Be4N4Th (space group P42/mmc) / HSE06 hybrid DFT / calculated bandgap 2.49 eV
Mg2Ti3O8 (space group P4332) / HSEsol / calculated bandgap 5.28 eV
Ca2Cl7Cs3 (space group I4/mmm) / HSE06 hybrid DFT / calculated bandgap 6.62 eV
OsTeSe (space group P213) / HSE06 hybrid DFT / calculated bandgap 0.67 eV
Li6N6UZr2 (space group P-31m) / r2SCAN meta-GGA / calculated bandgap 0.00 eV
Ba2Cl2KP (space group P63mc) / HSE06 hybrid DFT / calculated bandgap 2.13 eV
Ba6MgO26Sr20 (space group Cm) / r2SCAN meta-GGA / calculated bandgap 0.79 eV
W3Mo2O15 (space group P21/m) / HSE06 hybrid DFT / calculated bandgap 2.61 eV
Tl2Mg24Te13Se13 (space group R3) / HSEsol / calculated bandgap 1.42 eV
ordered Zr2.875Ti0.125O3N2 (space group Pmm2) / r2SCANh / calculated bandgap 3.71 eV
Au4Sn4Th3 (space group I-42m) / HSE06 hybrid DFT / calculated bandgap 0.34 eV
ordered CdTe0.5S0.5 (space group R3m) / r2SCAN meta-GGA / calculated bandgap 0.47 eV
Ba4CoTa3O12 (space group Im-3m) / r2SCAN meta-GGA / calculated bandgap 0.55 eV
gallium monoxide (GaO) (space group R-3) / r2SCAN meta-GGA / calculated bandgap 3.27 eV
Be5Se7 (space group Cm), no spin / r2SCAN+rVV10 / calculated bandgap 0.78 eV
Ca4Fe5Ni6 (space group P-62m) / r2SCAN meta-GGA / calculated bandgap 0.00 eV
IrPSe (space group P213) / HSE06 hybrid DFT / calculated bandgap 2.23 eV
AsSSc (space group Pnma) / r2SCANh / calculated bandgap 0.55 eV
LiAlC (space group Fddd) / DD-r2SCANH / calculated bandgap 2.12 eV
ordered Mg0.5Cd0.25Zn0.25Te (space group P-42m) / HSE06 hybrid DFT / calculated bandgap 2.45 eV
Cs3BiV2O8 (space group P-3m1) / HSE06 hybrid DFT / calculated bandgap 4.73 eV
GeLiY (space group Pnma) / HSE06 hybrid DFT / calculated bandgap 0.00 eV
Cd27Se8Te19 (space group F-43m) / HSE06 hybrid DFT / calculated bandgap 1.19 eV
BiS6Y3 (space group C2/m) / HSE06 hybrid DFT / calculated bandgap 2.51 eV
wurtzite aluminum phosphide / HSE06 hybrid DFT / calculated bandgap 2.66 eV [experiment: AlP (F-43m): band gap 2.45 eV (300 K, indirect absorption edge)]
CuHf3O24V8 (space group P-1) / HSE06 hybrid DFT / calculated bandgap 2.39 eV
CN3Th4 (space group Pm-3m) / HSEsol / calculated bandgap 0.00 eV
NaCuTe (space group P63/mmc) / DD-r2SCANH with spin-orbit coupling / calculated bandgap 1.72 eV
AsMoO5 (space group Pnma) / r2SCAN+U / calculated bandgap 1.87 eV
zincblende magnesium selenide / HSE06 hybrid DFT / calculated bandgap 3.60 eV [experiment: band gap 4.05 eV (zinc blende, 300 K)]
strontium nitride chloride (Sr2NCl) (space group R-3m) / HSE06 hybrid DFT / calculated bandgap 2.92 eV
C3Nb4Pb2 (space group R-3m) / r2SCAN meta-GGA / calculated bandgap 0.00 eV